How well do first-principles methods describe C13H8I2O (Ccc2)?

Volume
- calculated, r2SCAN+rVV10: 12.36 Å³/atom
- expt.: 13.20 Å³/atom (295 K, diffraction)